{"compound": "rhombohedral KLaNBr", "space_group": "R3m, rhombohedral", "system": "(11-20)-plane biaxial strain: +1.6%", "method": "r2SCAN+D4", "calculated bandgap [eV]": 2.4}
{"compound": "hexagonal BiTeCl", "space_group": "P63mc, hexagonal", "method": "PBE+D3(BJ)", "calculated bandgap [eV]": 1.2, "measured": "band gap = 0.7 eV (polar hexagonal layered, optical spectroscopy)"}
{"compound": "layered α-LiAlO2", "method": "r2SCAN+D4", "calculated bandgap [eV]": 7.6}
{"compound": "tetragonal Ti2CO2", "space_group": "I-4m2, tetragonal", "system": "P = 3 GPa", "method": "HSE06 hybrid DFT", "calculated bandgap [eV]": 1.7}
{"compound": "monoclinic WSeTe", "space_group": "Pm, monoclinic", "method": "rSCAN", "calculated bandgap [eV]": 0.0}
{"compound": "rhombohedral ordered Mg0.5Zn0.5O", "space_group": "R3m, rhombohedral", "method": "WC", "calculated bandgap [eV]": 1.4, "measured": "Mg0.5Zn0.5O (alloy): band gap = 4.5 eV (film)"}
{"compound": "rhombohedral HgB2TiO6", "space_group": "R-3, rhombohedral", "system": "(0001)-plane biaxial strain: +1.5%", "method": "GW (G0W0 from PBEsol)", "calculated bandgap [eV]": 3.8}
{"compound": "SnSiO4", "space_group": "I-4", "method": "SCAN", "calculated bandgap [eV]": 3.7}
{"compound": "TaMoS2Te2", "space_group": "P-6m2", "system": "-0.8% uniaxial strain along [0001]", "method": "SCAN", "calculated bandgap [eV]": 0.0}
{"compound": "monoclinic ordered TiSi0.75Ge0.25", "space_group": "P2/m, monoclinic", "system": "(001)-plane biaxial strain: -0.5%", "method": "GGA-PBE", "calculated bandgap [eV]": 0.0}
{"compound": "tetragonal Hf2ZrTiO8", "space_group": "P-42m, tetragonal", "system": "(001)-plane biaxial strain: -1.2%", "method": "r2SCAN meta-GGA", "calculated bandgap [eV]": 3.8}
{"compound": "monoclinic ordered Ge0.75Si0.25O2", "space_group": "C2/m, monoclinic", "system": "-1% axial strain in the [001] direction", "method": "HSE06@PBE", "calculated bandgap [eV]": 4.3}
{"compound": "trigonal CuBi2LaSe5", "space_group": "P3m1, trigonal", "method": "rVV10", "calculated bandgap [eV]": 0.0}
{"compound": "tetragonal CaO2", "space_group": "I4/mmm, tetragonal", "method": "HSE06@PBE", "calculated bandgap [eV]": 5.1}
{"compound": "tetragonal SrPbH4", "space_group": "P4/nmm, tetragonal", "method": "HSE06@PBE", "calculated bandgap [eV]": 1.3}
{"compound": "orthorhombic ordered Ge0.25Si0.75O2", "space_group": "Pmmm, orthorhombic", "system": "-1.5% strain along the [001] axis, no transverse cell relaxation", "method": "PBE0@PBE", "calculated bandgap [eV]": 7.0}
{"compound": "cubic MgAg2Al", "space_group": "Fm-3m, cubic", "system": "same cell size and shape as MgAg2Cd", "method": "GGA-PBEsol", "calculated bandgap [eV]": 0.0}
{"compound": "monoclinic ordered Sn0.25Ge0.75Se", "space_group": "Pm, monoclinic", "system": "+3.38% shear, axes [010] and [001]", "method": "GW (G0W0 from PBE)", "calculated bandgap [eV]": 0.8}
{"compound": "trigonal ordered Ge0.125Si0.875C", "space_group": "P3m1, trigonal", "system": "+2% axial strain in the [0001] direction", "method": "PBE0@PBE", "calculated bandgap [eV]": 3.4}
{"compound": "monoclinic ZrO2", "space_group": "P21/c, monoclinic", "system": "(010)-plane biaxial strain: -2.25%", "method": "DFT-LDA", "calculated bandgap [eV]": 3.7, "measured": "unstrained ZrO2 (P21/c): band gap = 5.5 eV"}
{"compound": "CuAu-ordered GaP0.5As0.5", "method": "HSE06@PBE", "calculated bandgap [eV]": 1.6, "measured": "GaP0.5As0.5 (alloy, F-43m): band gap = 2.0 eV (300 K)"}
{"compound": "orthorhombic Zr3SiO8", "space_group": "Amm2, orthorhombic", "method": "PW91", "calculated bandgap [eV]": 3.5}
{"compound": "monoclinic Hf2ZrSe3Te3", "space_group": "Cm, monoclinic", "system": "+2% axial strain in the [010] direction", "method": "r2SCAN+rVV10", "calculated bandgap [eV]": 0.0}
{"compound": "tetragonal MgTiCo6C2", "space_group": "P4/mmm, tetragonal", "system": "+1% axial strain in the [100] direction", "method": "r2SCAN meta-GGA", "calculated bandgap [eV]": 0.0}